SmCu2In (Fm-3m): calculated and measured properties

Volume. Measurements give 19.07 Å³/atom (diffraction). Calculations give 18.54 Å³/atom with DFT-r2SCAN.